When CaNiGa4 in Pmma is calculated with r2SCAN meta-GGA, the volume is 17.2 Å³/atom.
When monoclinic SnKFI2 in P21/m is calculated with r²SCAN+rVV10, the volume is 31.4 Å³/atom.
When hexagonal AlNi5 in P-62m is calculated with MACE-MPA-0 (machine-learned potential), the volume is 11.2 Å³/atom.
We ran DFT (PBEsol) on orthorhombic TiHfSi in Pnma and found that its volume is 16.8 Å³/atom.
We ran MACE-MPA-0 (machine-learned potential) on hexagonal VMoCr2N4 in P-6m2 and found that its volume is 8.9 Å³/atom.
We ran DFT (PBEsol) on BaEu3Ti4O10 in I4/mmm and found that its volume is 13.0 Å³/atom.
We ran DFT (PBEsol) on tetragonal MgCa4 in I4/m and found that its volume is 36.8 Å³/atom.
When Li2ZnGeS4 in Fmm2 is calculated with DFT (PBEsol) (remark: doubtful: it relaxed to a cell whose proportions differ from the given one's by over 8%), the volume is 19.6 Å³/atom. Experiment gives Li2ZnGeS4 (Pc) a volume of 19.84 Å³/atom (296 K, diffraction).
We ran DFT (PBEsol) on triclinic Au3Ag5O8 in P-1 (remark: doubtful: it relaxed to a cell whose proportions differ from the given one's by over 8%) and found that its volume is 14.9 Å³/atom.
We ran r²SCAN+D3(BJ) on triclinic ordered ReS1.5Se0.5 in P-1 and found that its volume is 19.0 Å³/atom.
We ran SevenNet-l3i5 (machine-learned potential) on orthorhombic Cu4Pd8Sc3Y in Immm and found that its volume is 16.1 Å³/atom.
When tetragonal CeTeCl in P4/nmm is calculated with PET-OMat-S (machine-learned potential), the volume is 28.2 Å³/atom.
When Sn3Si2 in Imma is calculated with HSE06 hybrid DFT, the volume is 28.4 Å³/atom.
We ran r2SCAN meta-GGA on monoclinic RbCsH2Br3Cl in C2 and found that its volume is 32.1 Å³/atom.
We ran SevenNet-l3i5 (machine-learned potential) on rhombohedral RbCsO in R3m and found that its volume is 37.3 Å³/atom.
We ran MACE-MPA-0 (machine-learned potential) on monoclinic Al2Ag3NaB2S8 in C2 and found that its volume is 19.3 Å³/atom.
We ran MS-B86bl on δ-hafnium(III) nitride and found that its volume is 11.5 Å³/atom. When HfN (Fm-3m) is measured, the volume is 11.53 Å³/atom (diffraction).
We ran PET-OMat-S (machine-learned potential) on monoclinic PdCoRh2Sc4 in C2/m and found that its volume is 16.9 Å³/atom.
When monoclinic Ga3AlIn6P2As8 in C2 is calculated with r2SCAN meta-GGA, the volume is 25.5 Å³/atom.
We ran DFT (PBEsol) on tetragonal Cd4Ac4AsP3O4 in I4mm and found that its volume is 20.7 Å³/atom.
When La2YAg6Al6 in Fmmm is calculated with r2SCAN meta-GGA, the volume is 21.0 Å³/atom.
We ran DFT-LDA on tetragonal AuCsS2 in P4/mbm and found that its volume is 26.7 Å³/atom.
When orthorhombic InB2As3 in Imm2 is calculated with DFT (PBEsol) (remark: doubtful: it relaxed to a cell whose proportions differ from the given one's by over 8%), the volume is 17.5 Å³/atom.
We ran DFT (PBEsol) on tetragonal Al4Mn4Si3Ge in I4mm and found that its volume is 13.8 Å³/atom.